PrNiSb (praseodymium nickel antimonide) (P63/mmc), (20-23) facet, treated as non-magnetic / r2SCAN / specific surface energy 1.14 J m-2
strained Al48N48:S with ε = −1% / VASP (PBEsol, Makov-Payne) / (+/−) level depth -0.0715 eV / U value of the defect 0.343 eV / optical ionisation energy 0.637 eV
CsNa3BaO3 (cesium sodium barium oxide) (Imm2) / r2SCAN / ρ 4.12 g/cc / cohesion energy 3.30 eV/atom
RaNi12B6 (radium nickel boride) (Cmcm), (001) facet, treated as non-magnetic / r2SCAN / specific surface energy 2.02 J m-2
CaNi2 intermetallic (P63/mmc) / r2SCAN / cell volume per atom 15.2 Å³/atom
DyGa2Te2 (P-3m1) / r2SCAN / ρ 5.97 g/cc / E_compound − E_competing phases 105 meV/atom / density of states at the Fermi level 0.30 per eV per atom
B3Lu2O9Sc (C2/c) / r2SCAN / net magnetization 0.00 μB/atom
TiMoRu2As2 (titanium molybdenum ruthenium arsenide) (P21/m), (010) facet / RPBE (remark: on (010), nearest to Mo) / DFT-RPBE energy of side-by-side N2 dissociation products -3.33 eV
FOPb (P2/c) / optB86b-vdW / enthalpy of formation -1.62 eV/atom
alpha-PbO2-type GeO2 (Pbcn) / r2SCAN / ρ 6.35 g/cc / E_compound − E_competing phases 36 meV/atom / cohesion energy 4.97 eV/atom [experiment: GeO2 (phase not stated): cohesive energy 5.01 eV per atom (heats of formation); GeO2 (rutile structure, P42/mnm): density 6.279 g/cm³ (298 K)]
Ba2IP7 (P21/m) / HSE06 / calculated band gap 2.31 eV
BaPaF7 (barium protactinium fluoride) (P21/m) / r2SCAN / ρ 5.91 g/cc / E_compound − E_competing phases 5 meV/atom / cohesion energy 5.78 eV/atom
ThAl2 (P6/mmm) / r²SCAN+rVV10 / net magnetization 0.00 μB/atom
Cs5GdO4 (cesium gadolinium oxide) (Pbca) / r2SCAN / ρ 5.10 g/cc / E_compound − E_competing phases 42 meV/atom / cohesion energy 3.63 eV/atom
LaOBr (P4/nmm) / DD-r²SCANH with spin-orbit coupling / calculated band gap 6.06 eV [experiment: band gap 5.35 eV (powder, diffuse reflectance)]
CsNi4S4 (Cmmm) / PBE / cell volume per atom 23.4 Å³/atom
SiO2 (ATS topology) at T = 380 K and p = 8 bar / PBE-D3(BJ) / relative energy (quartz form = 0) 10.2 kJ/mol per T
KBeSb (potassium beryllium antimonide) (P63/mmc) / r²SCAN+rVV10 / calculated band gap 1.03 eV
HfO2: monoclinic HfO2 with 1 Ti added, and 1 Hf and 1 O removed, structure aee370 / r2SCAN / energy change from the start -0.14 eV
CaRu2As2 (calcium ruthenium arsenide) (I4/mmm) / r²SCAN+rVV10 / net magnetization 0.00 μB/atom
HfGa2 intermetallic (I41/amd) / r2SCAN / ρ 10.24 g/cc / E_compound − E_competing phases -6 meV/atom / cohesion energy 4.51 eV/atom / density of states at the Fermi level 0.29 per eV per atom
barium imide (BaNH) (Ibam) / r²SCAN+rVV10 / ρ 4.68 g/cc / E_compound − E_competing phases 17 meV/atom / cohesion energy 3.89 eV/atom
CuAu-ordered AlAs2Ga (P-4m2) / HSE06 / calculated lowest direct bandgap 1.97 eV
Pd3Ti (L12) at Ti richness 0.35 / PBE / ⟨γ⟩ 1.35 J m-2 / average surface stress 0.732 N/m